First-principles data

## K4Au4SnPb (C2)
r²SCAN results
atomic volume: 30.2 Å³ per atom

## C6H9NO4S (P21/c), at p = 2 GPa
r2SCAN+D3(BJ) results
atomic volume: 8.7 Å³ per atom
lab value: C6H9NO4S (P21/c) at ambient pressure: volume = 9.81 Å³/atom (223 K, diffraction)

## Au5Ge (R32)
GGA-PBEsol results
atomic volume: 17.1 Å³ per atom

## CH3Cl3Sn (Pnma)
HSE06+D3 results
atomic volume: 21.4 Å³ per atom
lab value: volume = 20.38 Å³/atom (293 K, diffraction)

## NO2 (P-1), at p = 1.5 GPa
PET-MAD-S 1.6+D3(BJ) (machine-learned potential) results
atomic volume: 11.7 Å³ per atom
lab value: NO2 (P21/c) at ambient pressure: volume = 13.54 Å³/atom (228 K, diffraction)

## LiMgIr4Sn4 (Pmm2), -1.5% biaxial strain in the (001) plane
PET-MAD-S 1.6 (machine-learned potential) results
atomic volume: 18.3 Å³ per atom

## Sr2AgSn (P21/m)
HSE results
atomic volume: 34.2 Å³ per atom

## AgInGa5 (P4/mmm)
GGA-PBEsol results
atomic volume: 19.6 Å³ per atom

## Rb2CuAgHfTe4 (C222), at p = 4 GPa
HSE results
atomic volume: 29.8 Å³ per atom

## ordered Hf0.5Zr1.5ZnAl3 (R3m)
GGA-PBEsol results
atomic volume: 16.9 Å³ per atom

## MgSiAsP (P1), P1 order with 58% unlike pairs
r²SCAN results
atomic volume: 22.0 Å³ per atom

## ordered Zn0.875Hg0.125Se0.875Te0.125 (P3m1)
r²SCAN results
atomic volume: 24.3 Å³ per atom

## Bi3Se3O2 (I4/mmm), at p = 4 GPa
rev-vdW-DF2 results
atomic volume: 21.7 Å³ per atom

## TiNb2Ge (Cmcm)
HSE results
atomic volume: 16.5 Å³ per atom

## AgCu2Ga5 (Cm)
GGA-PBEsol results
atomic volume: 15.4 Å³ per atom

## Fe3CoPtNi7 (Pmmm)
EAM (force field) results
atomic volume: 11.3 Å³ per atom